Computed values

Crystal; Space group; System; Functional; Remark; Mean atomic volume [Å^3/atom]; expt.
SiO2; C2; +0.75% biaxial strain in the (001) plane; PBE; -; 17.7; unstrained SiO2 (P3221): volume = 12.56 Å³/atom (298 K, diffraction)
W2AuAl5; P4/mmm; under biaxial strain of +1.5% in the (001) plane; PBE; -; 16.1; -
Th2GaH4; I4/mcm; -; r2SCAN+SOC; -; 13.3; -
Pb2AsTaS6; C2/m; -; SevenNet-l3i5 (machine-learned potential); -; 23.5; -
HfSnSe4; P-4m2; at 0.5 GPa; PBE; -; 25.6; -
4H-SiC; P63mc; started as P63mc (form 1); Tersoff (force field); -; 10.4; SiC (R3m): volume = 10.33 Å³/atom (diffraction)
W3Ge2Si4; I4/mmm; +1.5% biaxial strain in the (001) plane; PBEsol; -; 14.2; -
PdBi2; P31m; -; MACE-MPA-0 (machine-learned potential); -; 26.4; PdBi2 (I4/mmm): volume = 24.46 Å³/atom (diffraction)
Co2ZnGe; Fm-3m; -; PBEsol; -; 11.3; -
TiSiS4; P2; -; PBE; -; 31.5; -
Al2PAs; P3m1; -; SevenNet-0 (machine-learned potential); -; 22.1; -
InGa7P5As3; Cm; +2% uniaxial strain along [010]; GFN1-xTB (tight binding); -; 23.4; -
Ba2BiNbO6; Amm2; pressurized to 7.5 GPa; PBEsol; doubtful: the k-mesh, or the interpolation on it, may be too coarse; 14.9; -
SbB5P6; Amm2; -; GFN1-xTB (tight binding); -; 17.1; -
YAl7N8; P4/mmm; pressurized to 1.5 GPa; PBEsol; -; 9.3; -
Al4AsP3; P-43m; -; PBE; -; 21.5; -
ZnGeN2; R3m; at 10 GPa; RPBE; -; 11.7; ZnGeN2 (Pna21) at ambient pressure: volume = 11.40 Å³/atom (diffraction)
Sc4InN5; R-3m; under biaxial strain of +3% in the (0001) plane; PET-OMat-S (machine-learned potential); -; 12.4; -
BaPtSb; P-6m2; -; PBEsol; -; 29.0; -
LiAgAu2I8; P-1; -; PBE+D3(BJ); -; 32.2; -
Ru5Rh; Pmm2; +1% biaxial strain in the (001) plane; PBE; -; 14.0; -
Sb4S3Te3; C2/m; under biaxial strain of -1% in the (001) plane; PBE+D3(BJ); -; 27.9; -
MoGeSi; I4mm; uniaxial [001] strain of +0.75%; LDA; -; 13.9; -
AuNiIn; P63/mmc; -; PBEsol; -; 15.8; -